Simulation summary

We ran DFT-LDA on the (100) surface of Rh3Al (space group I4/mmm) (7.6 Å film) and found that its theoretical E_gap is 0.00 eV.
We ran HSE on the (100) surface of Pb₂SeTe (space group Pmmn, no. 59) (8.8 Å film) and found that its theoretical smallest valence-to-conduction band gap at the same k-point is 1.307 eV. Experimentally, bulk PbSe0.5Te0.5 (alloy, Fm-3m) has a band gap of 0.3 eV (300 K, optical gap).
We ran GGA-PBEsol on an In-on-Ag substitution (InAg) in Ta₈Ag (space group I4/mmm, no. 139) (1 in 5) and found that its DOS within ~0.4 eV of E_F is 0.899 states/eV per atom.
We ran ωB97X on BaIrSbO₆ (space group P312, no. 149) (remark: doubtful) and found that its theoretical largest energy gap near the Fermi level is 6.702 eV.
When an ultrathin sheet of Ca₂PbI₆ (space group P-31m, no. 162) (2 layers) is calculated with HSE06+D3, the theoretical smallest valence-to-conduction band gap at the same k-point is 4.236 eV and the hole effective mass m_h* harmonically averaged over directions is 3.155 m₀.
We ran r²SCAN+rVV10 on VN (vanadium nitride) (space group I4₁md, no. 109) and found that its enthalpy of formation is -1.41 eV atom⁻¹. Experiment gives VN (Fm-3m) a formation enthalpy of -1.126 eV/atom (298 K).
We ran LDA (VWN) on Co2Pt3Ni (space group P4/mmm) and found that its DOS within ~0.4 eV of E_F is 1.332 states/eV per atom, its spin polarization near the Fermi level is -41.26 % and its max. atomic spin moment m_s is 1.899 μB.
We ran r²SCAN on SrMg₂AsP (space group Cmmm, no. 65) and found that its volume per atom is 23.5 Å3/atom.
We ran r²SCAN on a Ti-on-Cu substitution (TiCu) in chalcostibite copper antimony disulfide (12.5% Ti) and found that its lattice parameter a is 6.179 Å, its length of lattice vector b is 3.809 Å, its lattice parameter c is 14.31 Å, its mean dopant–neighbour distance over the 4 closest atoms is 2.427 Å and its ΔV_atom/V_atom is 0.224 %.
We ran HSE on the (10-10) surface of Ru3PtGa4 (space group R-3m) (6.1 Å film) and found that its DOS within ~0.2 eV of E_F is 0.431 states/eV per atom.
When the (11-20) surface of CoAu₃Al₆ (space group P3m1, no. 156) (6.3 Å film) is calculated with HSE (remark: doubtful), the DOS within ~0.2 eV of E_F is 0.353 states/eV per atom.
When GaAlNP (space group Pmc2₁, no. 26) is calculated with GGA-PBEsol, the lowest q = 0 optical phonon frequency ν_opt (minus sign if imaginary) is 103.0 cm^-1.
We ran GGA-PBEsol on a neutral Sr vacancy (VSr) in Sr₈Rh₅ (space group Pm-3m, no. 221) (26-atom cell, Sr-rich) and found that its formation energy E_f is 1.79 eV.
We ran HSE on MgLaAg₂ (space group P6₃/mmc, no. 194) and found that its theoretical E_gap is 0.00 eV.
When CoCu3Sn6 (space group P21/c) is calculated with DFT-LDA, the DOS within ~0.4 eV of E_F is 0.478 states/eV per atom.
We ran GGA-PBEsol on Fe3Al (space group I4/mmm) and found that its DOS within ~0.2 eV of E_F is 0.907 states/eV per atom, its spin polarization near the Fermi level is -37.72 % and its max. atomic spin moment m_s is 2.357 μB. Measurements on Fe3Al (ordered bcc, Fm-3m) find an ordered moment of 2.14 μB (for Fe, Fe site with eight Fe neighbours).
We ran SevenNet-0+D3(BJ) (machine-learned potential) on Hg₄ZnS₅ (space group I-4m2, no. 119) and found that its volume per atom is 24.6 Å3/atom.
When the (110) surface of Pt₃AuZn₄ (space group P4/mmm, no. 123) (8.1 Å film) is calculated with HISS, the DOS within ~0.2 eV of E_F is 0.252 states/eV per atom.
When BeZnS₂ (space group Pmn2₁, no. 31) is calculated with GGA-PBEsol, the theoretical E_gap is 2.70 eV.
We ran vdW-DF3-opt2 on the (11-20) surface of GaAl₄N₂As₃ (space group R3m, no. 160) (7.3 Å film) (remark: doubtful: the cells may differ in a second way, such as a distortion that only some of them made, so their differences needn't come from the stated change) and found that its theoretical E_gap is 1.34 eV.
We ran r²SCAN on MgZn2S3 (space group Cmc21) and found that its theoretical E_gap is 3.27 eV.
We ran r²SCAN+D3(BJ) on an ultrathin sheet of InSb₅Se₄Te₅ (space group Cm, no. 8) (1 layer) (remark: doubtful) and found that its E_vac − E_CBM is 4.32 eV.
When K4ICl3 (space group Pm-3m) is calculated with LAK, the enthalpy of formation is -2.13 eV atom⁻¹.
When a neutral Bi vacancy (VBi) in BiGaO₃ (space group Cm, no. 8) (30-atom cell) is calculated with GGA-PBEsol, the theoretical largest energy gap near the Fermi level is 2.397 eV and the theoretical electronic gap between occupied and empty levels is 0.095 eV.